Zn3In [Pm-3m, cubic] by PBEsol -> density 7.640 g/cm³, mean distance to the nearest neighbour 2.880 Å, lattice constant a 4.073 Å, mean distance from the Zn site to its 12 nearest neighbours 2.880 Å
Cs2HfBr3I3 [R3m, rhombohedral] by WC (remark: doubtful) -> mean electron effective mass 1.34 m_e
Ca3MgO4 [P4/mmm, tetragonal] by PBEsol -> lowest optical phonon at the zone centre (negative if imaginary) -62.65 cm⁻¹
In3PAsSb [Imm2, orthorhombic] by PBE -> bulk modulus 47 GPa
Sc3YB2N6 [Cm, monoclinic] by PBEsol -> mean electron effective mass 1.27 m_e
Mg7ZnO8 [P2/m, monoclinic], under 1.5 GPa pressure by SevenNet-0 (machine-learned potential) -> volume 9.6 Å³/atom
Y2TaNbO8 [C222, orthorhombic], under 3 GPa pressure by PBE -> volume 14.6 Å³/atom
Mn2OS [P-6m2, hexagonal], under 10 GPa pressure by MACE-MPA-0 (machine-learned potential) -> volume 13.8 Å³/atom
c-ZrO2 by rSCAN -> volume 10.9 Å³/atom; vs observed: volume = 10.99 Å³/atom (diffraction)
NaCl-type GaAs by r2SCAN+D3(BJ) -> calculated band gap 0.00 eV; vs observed: GaAs (phase not stated): band gap = 1.42 eV (approximate, undoped)
Sn3Ge5 [Pm], at 1 GPa by PBEsol -> density of states within about 0.4 eV of the Fermi level 0.084 states/eV per atom
In2GaAlSb4 [P3m1, trigonal] by r2SCAN+D3(BJ) (remark: doubtful) -> density of states within about 0.2 eV of the Fermi level 0.016 states/eV per atom